Simulation summary

At the r2SCAN+rVV10 level, YBrCl2 (No. 12) shows a mean atomic volume of 31.4 Å3/atom.
At the r2SCAN level, Pb2MoO3F4 (No. 9) shows a mean atomic volume of 14.6 Å3/atom.
According to r2SCAN, KCuGaF6 (No. 14) has a mean atomic volume of 13.4 Å3/atom. Experiment gives KCuGaF6 (P21/c) a volume of 13.52 Å³/atom (diffraction).
According to r2SCAN+rVV10, La6BiSb3As2 (No. 12) has a mean atomic volume of 33.2 Å3/atom.
At the r2SCAN level, Ag4Al (No. 198) shows a mean atomic volume of 16.9 Å3/atom.
According to r2SCAN+rVV10, Rb2LaDyS4 (P2/m) has a mean atomic volume of 28.6 Å3/atom.
According to r2SCAN, CsCu2H3 (No. 63) has a mean atomic volume of 17.3 Å3/atom.
According to r2SCAN, VPt8Ga2 (C2/m) has a mean atomic volume of 14.9 Å3/atom.
At the r2SCAN+rVV10 level, Cs4HgCl6 (No. 128) shows a mean atomic volume of 34.7 Å3/atom.
At the r2SCAN level, Ag6Ga5 (No. 12) shows a mean atomic volume of 17.6 Å3/atom.
At the r2SCAN level, Ba8IrPdPt2 (No. 65) shows a mean atomic volume of 43.1 Å3/atom.
At the r2SCAN+U level, CuMnAu2O6 (No. 15) shows a mean atomic volume of 11.5 Å3/atom.